{"compound": "Al2 Fe3 Si3", "space_group": "P-1", "system": "substitutional Zr impurity at the Al site (Zr_Al) (13-fold site), 1 of 8 replaced", "method": "DD-PBE0", "calculated HOMO-LUMO gap [eV]": 0.191, "cell spin magnetic moment [μB]": 1, "highest spin moment of any atom [μB]": 0.558}
{"compound": "Mg3 S2 Se1", "space_group": "Immm", "system": "substitutional P impurity at the S site (P_S), 1 of 18 replaced", "method": "r2SCAN", "calculated HOMO-LUMO gap [eV]": 0.000}
{"compound": "C2 Ge3 Si3 Sn2", "space_group": "C2", "system": "substitutional Al impurity at the Sn site (Al_Sn), 1 of 6 replaced", "method": "HSE06", "calculated HOMO-LUMO gap [eV]": 0.000}
{"compound": "Mo3 S4 Te4 W1", "space_group": "P-6m2", "system": "neutral vacant Mo site (Va_Mo) (next to 6 Te), cell size N_atoms = 48", "method": "rVV10", "calculated HOMO-LUMO gap [eV]": 0.000}
{"compound": "laitakarite (Bi4Se3)", "system": "substitutional Ge impurity at the Bi site (Ge_Bi) (6-fold site), 1 of 16 replaced", "method": "rVV10", "calculated HOMO-LUMO gap [eV]": 0.000}
{"compound": "Cd3 Te8 Zn5", "space_group": "Cm", "system": "substitutional Sb impurity at the Te site (Sb_Te) (site 6 of 8), 1 of 24 replaced", "method": "HSE06", "calculated HOMO-LUMO gap [eV]": 0.000}
{"compound": "barium manganese tungstate", "space_group": "I4/mmm", "method": "HISS", "remark": "not the ground state", "calculated HOMO-LUMO gap [eV]": 2.962, "highest spin moment of any atom [μB]": 4.423, "observed": "Ba2MnWO6 (Fm-3m): ordered moment 4.5 μB (for Mn, give or take 0.1, at 2 K, by neutron diffraction, on a powder)"}
{"compound": "La2 O6 Ru1 Sr1", "space_group": "R-3", "method": "PBEsol", "calculated HOMO-LUMO gap [eV]": 0.227}
{"compound": "Hf2SeTe3", "space_group": "P-3m1", "system": "neutral Li interstitial, 36-atom cell", "method": "rVV10", "calculated HOMO-LUMO gap [eV]": 0.000}
{"compound": "Al2 As4 B1 Ga1", "space_group": "R3m", "system": "neutral Al-on-As antisite (Al_As) (next to 1 Al and 3 B), cell size N_atoms = 32", "method": "HSE06", "remark": "doubtful: the moment doesn't fit the electron count, so bands are partly filled on this k-mesh", "calculated HOMO-LUMO gap [eV]": 0.000, "cell spin magnetic moment [μB]": 1, "highest spin moment of any atom [μB]": 0.165}
{"compound": "Hg1 Se1 Te2 Zn2", "space_group": "Pm", "method": "WC", "calculated HOMO-LUMO gap [eV]": 0.057}
{"compound": "Ruddlesden-Popper K3Ni2F7", "system": "neutral vacant F site (Va_F) (site 2 of 3), cell size N_atoms = 24", "method": "PBEsol", "remark": "not the ground state", "calculated HOMO-LUMO gap [eV]": 0.000}
{"compound": "Hg2Zn5S6Se", "space_group": "Cm", "system": "N substituting for S (site 1 of 6), 16.7% N", "method": "r2SCAN50", "calculated HOMO-LUMO gap [eV]": 0.000}
{"compound": "As4 In7 P1 Sb2", "space_group": "P1", "system": "neutral P-on-As antisite (P_As) (site 4 of 4), cell size N_atoms = 28", "method": "HSE06", "calculated HOMO-LUMO gap [eV]": 0.108}
{"compound": "I6 K1 Rb1 Sr2", "space_group": "R3", "system": "substitutional Se impurity at the I site (Se_I) (site 1 of 2), 1 of 18 replaced", "method": "DD-RSH-CAM", "calculated HOMO-LUMO gap [eV]": 3.516, "cell spin magnetic moment [μB]": 1, "highest spin moment of any atom [μB]": 0.547}
{"compound": "Gd1 I1 S1", "system": "substitutional Bi impurity at the S site (Bi_S) in a sheet, 1 of 12 replaced", "method": "HISS", "calculated HOMO-LUMO gap [eV]": 1.341, "highest spin moment of any atom [μB]": 7.040}
{"compound": "As3 Ga6 P2 Sb1", "space_group": "Pmm2", "system": "neutral vacant As site (Va_As) (site 2 of 2), cell size N_atoms = 24", "method": "rev-vdW-DF2", "calculated HOMO-LUMO gap [eV]": 0.000}
{"compound": "N8 Re1 Si5", "space_group": "P1", "system": "two widely spaced dopants", "method": "PBEsol", "calculated HOMO-LUMO gap [eV]": 0.000}
{"compound": "Cu2 Mg1 S2 Se2 Si1", "space_group": "Fmm2", "system": "substitutional Ga impurity at the Si site (Ga_Si), 1 of 4 replaced", "method": "HSE06", "calculated HOMO-LUMO gap [eV]": 0.000}
{"compound": "InMn2GaO6", "space_group": "R3", "method": "HSE06", "calculated HOMO-LUMO gap [eV]": 1.417, "highest spin moment of any atom [μB]": 4.255}
{"compound": "Li7 O6 Ta1", "space_group": "R3", "system": "substitutional In impurity at the Li site (In_Li) (site 1 of 3), 1 of 14 replaced", "method": "HSE06", "calculated HOMO-LUMO gap [eV]": 2.953}
{"compound": "vanadyl molybdate", "space_group": "P4/n", "method": "HSE06", "calculated HOMO-LUMO gap [eV]": 2.463, "highest spin moment of any atom [μB]": 0.767, "observed": "ordered moment 0.41 μB (for V, 2 K, neutron powder diffraction)"}
{"compound": "Hf2 S3 Se3 Zr1", "space_group": "R3", "system": "substitutional vanadium impurity at the Zr site, 1 of 4 replaced", "method": "HSE06", "calculated HOMO-LUMO gap [eV]": 0.871, "cell spin magnetic moment [μB]": 1, "highest spin moment of any atom [μB]": 1.129}
{"compound": "CdHg2Te3", "space_group": "Pm", "method": "SCAN+rVV10", "calculated HOMO-LUMO gap [eV]": 0.000}
{"compound": "Cd2 Hg2 S1 Se3", "space_group": "Pm", "system": "substitutional Te impurity at the S site (Te_S), 1 of 4 replaced", "method": "LDA", "calculated HOMO-LUMO gap [eV]": 0.000}
{"compound": "Mg2 N3 Ta1", "space_group": "C2/m", "system": "substitutional Mo impurity at the Ta site (Mo_Ta), 1 of 6 replaced", "method": "HSE06", "calculated HOMO-LUMO gap [eV]": 0.873, "cell spin magnetic moment [μB]": 1}
{"compound": "KAgRuCl6", "space_group": "P312", "method": "HSE06", "calculated HOMO-LUMO gap [eV]": 1.449, "highest spin moment of any atom [μB]": 1.515}
{"compound": "In3AlAs2Sb2", "space_group": "Pmm2", "system": "Se substituting for As (next to 4 In), 1 in 8", "method": "optPBE-vdW", "calculated HOMO-LUMO gap [eV]": 0.000}
{"compound": "dizinc titanate", "space_group": "P4_322", "system": "substitutional Fe impurity at the Zn site (Fe_Zn) (4-fold site), 1 of 8 replaced", "method": "GW (G0W0 from r2SCAN)", "calculated HOMO-LUMO gap [eV]": 1.438}
{"compound": "3R-copper(I) gallium oxide", "system": "substitutional Mn impurity at the Cu site (Mn_Cu), dopant: Mn, 14.3%", "method": "M08-HX", "calculated HOMO-LUMO gap [eV]": 3.480, "cell spin magnetic moment [μB]": 4, "highest spin moment of any atom [μB]": 3.859}
{"compound": "Hf1 S3 Se3 Sn2", "space_group": "R3", "system": "neutral vacant Hf site (Va_Hf), cell size N_atoms = 36", "method": "r2SCAN+D3(BJ)", "calculated HOMO-LUMO gap [eV]": 0.000}
{"compound": "Ge4 O12 Ti1 Zr1", "space_group": "C2", "system": "neutral Li in an interstitial position (Li_i), cell size N_atoms = 36", "method": "LC-ωPBE", "calculated HOMO-LUMO gap [eV]": 7.737, "cell spin magnetic moment [μB]": 1, "highest spin moment of any atom [μB]": 0.739}